Measurements on unstrained Lu2 Zn17 (R-3m) find a volume of 15.85 Å³/atom (diffraction). When Lu2 Zn17 in R$\bar{3}$m ((0001) plane strained biaxially by +1.6%) is calculated with DFT-r2SCAN, the volume per atom is 15.5 Å3/atom.
In experiments on unstrained BaSb2O6 (P-31m), the volume is 15.59 Å³/atom (294 K, diffraction). We ran SevenNet-0 (machine-learned potential) on BaSb$_2$O$_6$ (barium metaantimonate) in P$\bar{3}$1m ((0001) plane strained biaxially by +1.6%) and found that its volume per atom is 16.6 Å3/atom.
We ran DFT-PBE on Si4 Ta3 Zr1 in Pm (+1.8% shear, axes [001] and [010]) and found that its density of states N(E) averaged over approximately E$_F$ ± 0.2 eV is 0.482 states/eV per atom.
When C4 Nb1 Ta3 in C2/m (+0.5% axial strain in the [001] direction) is calculated with DFT-PBE, the volume per atom is 11.3 Å3/atom.
When KAgF$_3$ (potassium silver trifluoride) in I4/mcm is calculated with DFT-PBE, the density of states N(E) averaged over approximately E$_F$ ± 0.2 eV is 0.249 states/eV per atom.
When 2H-SiGe ((0001) plane strained biaxially by -1.6%) is calculated with DFT-PBEsol, the strain energy is 7.340 meV atom⁻¹ and the average in-plane normal stress (+ tensile, − compressive) is -3.479 GPa.
We ran DFT-r2SCAN on ZrWN in Cm and found that its density of states N(E) averaged over approximately E$_F$ ± 0.2 eV is 0.320 states/eV per atom.
When Al2 Ni1 in P$\bar{3}$m1 is calculated with DFT-PBE, the density of states N(E) averaged over approximately E$_F$ ± 0.2 eV is 0.383 states/eV per atom and the average Fermi velocity is 6.340 10⁵ m/s.
We ran PBE+U on Au2 Gd1 Sr2 in Pnnm and found that its max. atomic spin moment m$_s$ is 7.010 Bohr magnetons.
As measured, HfN (Fm-3m) has a shear modulus of 202 GPa (cubic), a Young's modulus of 530 GPa (fcc), a C11 of 679 GPa (rock salt) and a C12 of 119 GPa (rock salt). We ran DFT (LDA) on rock-salt hafnium(III) nitride in Fm$\bar{3}$m and found that its density of states N(E) averaged over approximately E$_F$ ± 0.2 eV is 0.293 states/eV per atom, its average Fermi velocity is 11.22 10⁵ m/s, its Hill shear modulus is 180.8 GPa, its E$_{Hill}$ is 453.8 GPa, its elastic modulus C$_{11}$ is 692.5 GPa and its elastic modulus C$_{12}$ is 116.5 GPa.
When Co1 Cu1 in Cmmm is calculated with vdW-DF-C09, the net spin moment is 0.75 μ_B/atom.
We ran LAK on CSi2 in P3m1 and found that its density of states N(E) averaged over approximately E$_F$ ± 0.2 eV is 0.121 states/eV per atom.
When Nb1 O4 Ti1 in P2$_1$/c is calculated with SevenNet-0 (machine-learned potential), the compression modulus is 250 GPa.
When Be2 Bi1 I1 in P3m1 is calculated with r²SCAN+D3(BJ) (remark: without LO-TO splitting), the top zone-centre optical mode is 561 cm-1.
When Al2 Ga1 In1 O6 in Cm is calculated with DFT-PBEsol, the min. Al–1NN distance is 1.766 angstrom and the longest center-to-vertex distance in the Al coordination polyhedron is 2.041 angstrom.
We ran DFT-PBEsol on Cd1 O6 W1 Zn2 in Imm2 and found that its wavenumber of the lowest-lying optical phonon at the Brillouin zone centre (negative if imaginary) is -121.5 cm-1.
When unstrained AlP (sphalerite, F-43m) is measured, the zone-centre TO phonon is 439 cm⁻¹ (298 K). When zinc-blende aluminum monophosphide (+2.4% axial strain in the [110] direction) is calculated with GFN1-xTB (tight binding) (remark: without LO-TO splitting), the top zone-centre optical mode is 368 cm-1.
We ran DFT-PBEsol on Li5 Na1 P2 in P3m1 ((0001) plane strained biaxially by -1%) and found that its volume per atom is 15.6 Å3/atom.
When Hf2 Ni1 Ru1 in P4/mmm is calculated with DFT-PBEsol, the density of states N(E) averaged over approximately E$_F$ ± 0.4 eV is 0.740 states/eV per atom.
Experiment gives SnO2 (cassiterite, P42/mnm) a static permittivity of 14 (natural mineral grains). When columbite-type tin(IV) oxide is calculated with DFT-PBEsol (remark: doubtful), the static dielectric constant κ is 12.8.
We ran LDA (VWN) on C6 Hf1 Ta5 in C2/m (+2.25% shear, axes [010] and [001]) and found that its density of states N(E) averaged over approximately E$_F$ ± 0.4 eV is 0.305 states/eV per atom.
When Bi1 Li2 Sb1 Te4 in Pmma is calculated with DFT-PBE, the mass density is 5.990 g/cm3, the average nearest-neighbor distance is 3.022 angstrom, the lattice parameter a is 6.234 angstrom, the lattice parameter b is 6.081 angstrom, the unit-cell edge length c is 12.51 angstrom and the average Te-site bond length (6 nearest neighbors) is 3.096 angstrom.
We ran HSE03 on Al1 Bi2 Fe1 O6 in C2/m (8 GPa) (remark: doubtful: the k-mesh, or the interpolation on it, may be too coarse) and found that its net spin moment is 0.19 μ_B/atom.
We ran DFT (LDA) on YSc2InN4 in P1 and found that its volume per atom is 12.1 Å3/atom.